DFT results

At the r2SCAN+rVV10 level, Mn₃Sn (Pm3̄m) (remark: not the ground state) shows a magnetic moment of 2.78 μB per atom.

According to DFT-PBEsol, SrMnZnAs (P4/nmm) has an elastic stiffness coefficient c13 of 36.92 GPa, an elastic stiffness coefficient c33 of 85.91 GPa, an elastic stiffness coefficient c44 of 10.04 GPa, a highest spin moment of any atom of 1.811 μB, a Poisson's ratio (Hill) of 0.344 and a longitudinal sound velocity v_l (polycrystalline) of 3.853 km s⁻¹.

At the vdW-DF-cx level, Cs₄HgP₂ (R3̄m) shows a Debye temperature Θ_D from the average sound velocity of 114.9 K.

At the LAK level, monoclinic silver carbonate shows an atomic volume of 13.2 Å³ per atom. In experiments on it, the volume is 12.57 Å³/atom (diffraction).